First-principles data

Q: What does r²SCAN give for KNaO in C2/m, #12?
A: The volume is 17.6 Å³ per atom.

Task: estimate the GGA-PBE result for GdCu4In in F-43m, #216.
Answer: volume 16.1 Å³ per atom

Task: estimate the DFT-LDA result for Ru5Be3 in I4/mcm.
Answer: volume 11.0 Å³ per atom

When NiTe2 (P-3m1) is measured, the volume is 22.94 Å³/atom (diffraction).
Task: estimate the r²SCAN result for 1T-NiTe2 in P-3m1, #164.
Answer: volume 23.4 Å³ per atom

Task: estimate the r2SCAN+rVV10 result for TlC4F in P1.
Answer: volume 13.6 Å³ per atom

Q: What does GGA-PBE give for inverse Heusler Fe2CoSi?
A: The volume is 11.0 Å³ per atom.

Task: estimate the GGA-PBE result for CsKSn2O3 in R-3m, #166.
Answer: volume 25.8 Å³ per atom

Task: estimate the GGA-PBE result for Zr2BSe MAX phase (no spin).
Answer: volume 17.6 Å³ per atom

Task: estimate the r²SCAN result for Mg3NiS4 in R-3m.
Answer: volume 16.8 Å³ per atom

Experiment gives FeO(OH) (Cmc21) a volume of 9.31 Å³/atom (diffraction).
Task: estimate the r2SCAN+U result for beta-FeO(OH) in I4/m, #87.
Answer: volume 10.5 Å³ per atom

Q: What does r²SCAN give for Cu4SiO4 in I-4m2?
A: The volume is 14.5 Å³ per atom.

Measurements on TlInSe2 (I4/mcm) find a volume of 27.77 Å³/atom (diffraction).
Task: estimate the HSE result for tetragonal TlInSe2 in I4/mcm.
Answer: volume 29.1 Å³ per atom

Q: What does r²SCAN give for MnMoF6 in R-3, #148?
A: The volume is 14.1 Å³ per atom.

Task: estimate the GGA-PBE result for Gd2Si2B3 in Immm, #71.
Answer: volume 15.4 Å³ per atom

As measured, HfSiSe (P4/nmm) has a volume of 18.27 Å³/atom (diffraction).
Task: estimate the r²SCAN result for HfSiSe in P4/nmm, #129.
Answer: volume 19.3 Å³ per atom

Q: What does r²SCAN give for Li2BaPbO4 in I-42m, #121?
A: The volume is 14.5 Å³ per atom.

Task: estimate the r²SCAN result for LuPdIn in P-62m, #189 (no spin).
Answer: volume 20.7 Å³ per atom

Q: What does GGA-PBE give for VGeSi in Pnma?
A: The volume is 14.6 Å³ per atom.

Q: What does HSE give for Ag2SnTe3 in Cmc21?
A: The volume is 33.9 Å³ per atom.

Q: What does r²SCAN give for TaMnCo2 in P3m1, #156?
A: The volume is 12.8 Å³ per atom.

Experiment gives RbBr (Fm-3m) a volume of 40.65 Å³/atom (diffraction).
Q: What does r2SCAN+rVV10 give for RbBr in P63/mmc?
A: The volume is 40.0 Å³ per atom.

Q: What does r²SCAN give for Er6AcIr2Po2 in Imm2, #44?
A: The volume is 28.1 Å³ per atom.

Task: estimate the GGA-PBE result for CuTiF6 in P-1, #2.
Answer: volume 14.2 Å³ per atom

Task: estimate the r2SCAN+U result for Ba2Fe4Cr2O11 in R-3c, #167.
Answer: volume 14.1 Å³ per atom

Q: What does r2SCAN+rVV10 give for CsCuS in P6_3/mmc, #194?
A: The volume is 24.8 Å³ per atom.

Task: estimate the GGA-PBEsol result for Ba(OH)2·H2O in Pm, #6.
Answer: volume 10.2 Å³ per atom

Q: What does r²SCAN give for Dy4MgBi5 in R-3m, #166?
A: The volume is 31.1 Å³ per atom.

In the lab, EuNi5 (P6/mmm) shows a volume of 13.73 Å³/atom (diffraction).
Q: What does r²SCAN give for EuNi5 in P6/mmm, #191?
A: The volume is 13.7 Å³ per atom.

Task: estimate the r²SCAN result for FeCr4VS8 in P2/m.
Answer: volume 16.8 Å³ per atom

Task: estimate the r2SCAN+rVV10 result for NaBa2AsTe in P4/nmm, #129.
Answer: volume 37.2 Å³ per atom

Q: What does GGA-PBE give for BaEuTe4 in P4/nbm?
A: The volume is 36.1 Å³ per atom.

Task: estimate the GGA-PBEsol result for RbLuAgTe4 in P4/nmm.
Answer: volume 29.9 Å³ per atom